According to HSE06, cristobalite-like BPO4 has a theoretical band gap Eg of 9.60 eV. At the r2SCAN level, Mo2 O7 Sr1 in Cmme shows a theoretical band gap Eg of 3.82 eV. According to r2SCANh, Al1 P1 Si3 in Cc has a theoretical band gap Eg of 1.34 eV. According to r2SCAN+U, Bi1 Cl1 Fe1 O3 Tl1 in P4/nmm has a theoretical band gap Eg of 1.89 eV. Experiment gives O6 Ru2 Sr1 (P-31m) a band gap of 0.4 eV (single crystal, 10 K, Ru L3 RIXS). According to HSE06, O6 Ru2 Sr1 in P-31m has a theoretical band gap Eg of 2.35 eV. Measurements on As1 Nb1 (I41md) find a band gap of 0 eV (metallic, no gap). According to PBE, As1 Nb1 in I41md has a theoretical band gap Eg of 0.00 eV. When O3 Te1 (R-3c) is measured, the band gap is 3.1 eV (reanalysis of a published diffuse reflectance spectrum). At the HSE06 level, O3 Te1 in P6322 shows a theoretical band gap Eg of 1.88 eV. At the HSE06 level, Ra4SrUO8 in C2/m shows a theoretical band gap Eg of 3.48 eV. At the HSE06 level, Cs1 Sn1 in I-4 shows a theoretical band gap Eg of 1.17 eV. According to PBE, Cs3 Gd1 S6 in R32 has a theoretical band gap Eg of 1.53 eV. At the TASK level, O4 Ra1 Sn1 Sr1 in C2/m shows a theoretical band gap Eg of 4.02 eV. According to r2SCAN, Mn2 Zr3 in I4/mmm (nonmagnetic calculation) has a theoretical band gap Eg of 0.00 eV. According to HSE06, Cd1 Na2 Se2 in Cc has a theoretical band gap Eg of 2.11 eV. At the r2SCAN level, Ba4 O9 Pa2 in P63/mmc shows a theoretical band gap Eg of 3.04 eV. According to DD-r2SCANH with spin-orbit coupling, Br4 Li1 Sc1 in P2 has a theoretical band gap Eg of 5.10 eV. According to HSE06, Ga1 K1 Se2 in I-42d has a theoretical band gap Eg of 2.73 eV.